| formula | symmetry | case | functional | volume [Å³/atom] | observed |
|---|---|---|---|---|---|
| triclinic Na2BeGeSe3S | P1, #1 | +1.5% (001) biaxial strain | PET-OMat-S (machine-learned potential) | 25 | - |
| rhombohedral Zr3N4 | R-3m, #166 | - | r2SCAN | 12 | Zr3N4 (I-43d): volume 10.94 Å³/atom (diffraction) |
| Ta2GaC MAX phase | - | - | GAM | 14 | - |
| trigonal SrAg2S2 | P-3m1, #164 | - | SevenNet-0 (machine-learned potential) | 23 | - |
| monoclinic Zn2Si2PAs3 | C2, #5 | +2% (001) biaxial strain | LDA | 21 | - |
| rock-salt ZrC | Fm-3m | +1% uniaxial strain along [111] | r2SCAN | 13 | unstrained ZrC (Fm-3m): volume 12.98 Å³/atom (298 K, diffraction) |
| tetragonal Cu4S3O | I-42m, #121 | at a pressure of 5 GPa | HSE06 | 15 | - |
| trigonal MnNi3Ga2 | P-3m1, #164 | -1.5% (0001) biaxial strain | PBEsol | 11 | - |